CH6N4O4 [P21/c, no. 14] was studied in rVV10, where its mean atomic volume equals 9 Å³/atom. Experimentally, it has a volume of 9.09 Å³/atom (296 K, diffraction).
Within SevenNet-l3i5 (machine-learned potential), NiIrMo [P21/m, no. 11] (-1% biaxial strain in the (001) plane) (remark: doubtful: it relaxed to a cell whose proportions differ from the given one's by over 8%) is found to have a mean atomic volume of 14 Å³/atom.
GaTi6N [R-3, no. 148] was studied in LDA (remark: doubtful: it includes the strain energy of another functional's geometry), where its ΔEf equals -0.8 eV/atom.
elemental nitrogen [Immm, no. 71] was studied in vdW-DF-cx, where its CBM effective mass equals 2.56 m₀.
Within r2SCAN, ordered Ta2In0.5Ga0.5 [C2/m, no. 12] (+1% biaxial strain in the (001) plane) is found to have a length of lattice vector a of 9.760 Å, a unit-cell parameter b of 3.450 Å, a c of 6.948 Å, a mass density of 13.83 g cm⁻³, a mean NN distance of 2.829 Å and a d_min(In–first shell) of 2.936 Å.
cesium sodium scandium chloride double perovskite [Fm-3m, no. 225] (on the lattice of Cs2NaTbCl6) was studied in PBEsol, where its mean NN distance equals 2.786 Å and its average distance from the Sc site to its 6 nearest neighbors equals 2.495 Å.
Within PBEsol, Sr2NiPdTe4 [C2/m] is found to have a density of states within about 0.2 eV of the Fermi energy of 0.349 states/eV per atom.
NiCo2La6 [P-31m, no. 162] was studied in SOGGA, where its density of states within about 0.2 eV of the Fermi energy equals 1.059 states/eV per atom.
GaCaAsO [P63mc, no. 186] (+0.75% shear strain between [0001] and [1-100]) was studied in r²SCAN+D4, where its mh* (harmonic average over directions) equals 0.237 m₀, its E(ε) − E(0) equals 0.127 meV/atom and its τ equals 0.262 GPa.
Within rSCAN, SC16 gallium(III) arsenide is found to have a mean atomic volume of 21 Å³/atom. As measured, GaAs (F-43m) has a volume of 22.59 Å³/atom (diffraction).
HgLi2SiSeTe3 [P1, no. 1] was studied in HSE06 (remark: doubtful: it includes the strain energy of another functional's geometry), where its ΔEf equals -0.6 eV/atom.
Within GW (G0W0@r²SCAN), TlPbCl3 [Pnma] (on the lattice of TlPbBr3) (remark: doubtful: a control may not isolate what it is meant to, or may not be quite as described) is found to have a calculated electronic band gap of 4.7 eV.
Na4RbCsAs2 [Pmm2, no. 25] was studied in MACE-MPA-0 (machine-learned potential), where its mean atomic volume equals 33 Å³/atom.
OBr2 [I41/amd] (at 0.5 GPa) was studied in HSE06+D3(BJ), where its calculated electronic band gap equals 1.5 eV.
Hf3B2N [P-3m1, no. 164] (+2.4% uniaxial strain along [0001]) was studied in r2SCAN, where its density of states within about 0.2 eV of the Fermi energy equals 0.313 states/eV per atom, its E(ε) − E(0) equals 7.055 meV/atom and its uniaxial stress (tension positive) equals 6.800 GPa.
Al3In4P6Sb [R3m, no. 160] (on the lattice of In4Al3As6Sb) was studied in PBEsol, where its calculated electronic band gap equals 0.0 eV.